First-principles data

Q: What does DFT-r2SCAN give for NdCo4B4 (P42/n)?
A: The volume is 10 Å³/atom.
When it is measured, the volume is 10.61 Å³/atom (diffraction).

Task: estimate the DFT-r2SCAN result for scandium magnesium gold silicide (ScMgAu2Si2) (P-6m2, no. 187).
Answer: volume 17 Å³/atom

Q: What does DFT-r2SCAN give for CaY4In5 intermetallic (P4/mmm, no. 123)?
A: The volume is 27 Å³/atom.

Task: estimate the DFT-r2SCAN result for thiospinel CuHf2S4.
Answer: volume 20 Å³/atom

Task: estimate the DFT-r2SCAN result for dysprosium chromium silicide (DyCr2Si2) (I4/mmm, no. 139).
Answer: volume 17 Å³/atom

Task: estimate the DFT-r2SCAN result for La4RhSn (C2/c).
Answer: volume 32 Å³/atom

Task: estimate the r2SCAN+U result for VOF (P21/c, no. 14).
Answer: volume 11 Å³/atom

Q: What does DFT-r2SCAN give for Ba2Pt4CuGa3 (P-4m2)?
A: The volume is 21 Å³/atom.